Calculations on Cu₂MoO₄ (copper molybdenum oxide) (space group C2/c) with r2SCAN+rVV10 yield a net magnetic moment μ of 0.00 μ_B/atom.
With DFT (r2SCAN), we obtain for the (110) facet of La₂W₃O₁₂ (lanthanum tungsten oxide) (space group C2/c) (remark: perhaps lowered by a distortion) a surface energy of 0.55 J/m2.
With DFT (r2SCAN), we obtain for La2ZnTiO6 (space group P21/c) an electronic part of the relative permittivity (εel) of 5.13, a frequency of the lowest Γ-point optical mode of 83 cm^-1 and a wavenumber of the highest vibrational mode at the Brillouin zone center with TO–LO splitting of 700 cm^-1.
Calculations on ScV₃O₉ (scandium vanadium oxide) (space group P2₁/m) with r2SCAN+rVV10 yield an average volume per atom of 10.0 Å^3/atom.
Calculations on V₃GaN (vanadium gallium nitride) (space group Cmcm) with DFT (r2SCAN) yield a surface energy of the most stable facet and termination in the N-rich limit of 1.77 J/m2 and a work function of the most stable termination of the lowest-energy surface in the N-rich limit of 4.35 eV.
With DFT (r2SCAN), we obtain for the (0001) facet of VAl₅ intermetallic (space group P6₃22) (slab: large) a ΔE_H* (r2SCAN) of -0.25 eV, a ΔE_Cl* (r2SCAN) of -1.44 eV and a r2SCAN-calculated ΔΔE_ads(H − Cl) of 1.19 eV.
With DFT (r2SCAN), we obtain for the (104) facet of Zr₅Hg₃ intermetallic (space group P4/mmm) an E_vac − EF of 4.20 eV.
With r2SCAN, against HSE06's band edges, we obtain for F at an interstitial site in CuZn₂AlSe₄ (copper zinc aluminum selenide) (space group I4̄2m) an acceptor level above the VBM of 0.68 eV and a distance of the deepest charge transition level from the closer band edge of 0.68 eV.
With HSE06+D3, we obtain for InSb₃Se₆ (space group R3m) a calculated minimum direct band gap of 0.36 eV, a volumetric mass density of 6.28 g/cm³ and a ΔE vs. competing phases of 17 meV per atom.
Measurements on DyNbO4 (C2/c) find an optical gap of 4.93 eV (from a fit with excitons, not a Tauc plot, at room temperature, by diffuse reflectance, on a powder). Calculations on scheelite-type DyNbO₄ with hybrid DFT (HSE06) (remark: 4f levels left out) yield a calculated band gap of 5.46 eV.
Calculations on Zr₉C₄O₂ (space group C2/m) with DFT (r2SCAN) yield a net magnetic moment μ of 0.00 μ_B/atom.
With r2SCAN+rVV10, we obtain for F at an interstitial site in Hf₂Te₃ (hafnium telluride) (space group R3̄) a binding energy Eb of one inserted F atom of 2.96 eV, a lattice volume expansion due to a single fluorine interstitial of 13.9 Å³ and a change in total cell magnetisation on addition of one fluorine atom of 0.00 μ_B.
Calculations on LaZnC (lanthanum zinc carbide) (space group C2/m) with DFT (r2SCAN) yield a volumetric mass density of 5.88 g/cm³, a ΔE vs. competing phases of 26 meV per atom, an atomisation energy per atom of 4.67 eV atom⁻¹ and a density of states at the Fermi level of 0.76 per eV per atom.
With r2SCAN, against HSE06's band edges, we obtain for Li at an interstitial site in AlTaO₄ (aluminum tantalum oxide) (space group C2/m) a donor level below the CBM of 0.75 eV and a distance of the deepest charge transition level from the closer band edge of 0.75 eV.
Calculations on a neutral Ag-site vacancy in AgIn₂AsS₂ (space group I4̄m2) (Ag-rich) with r2SCAN+rVV10 yield a formation energy E_f of 0.90 eV.
With RPBE, we obtain for the (100) facet of Ba₄Bi₃ intermetallic (space group I4̄3d) (slab: large) a RPBE adsorption energy of H of 0.264 eV, a RPBE adsorption energy of CO of -0.35 eV and an E_ads(H) − E_ads(CO) (RPBE) of 0.61 eV.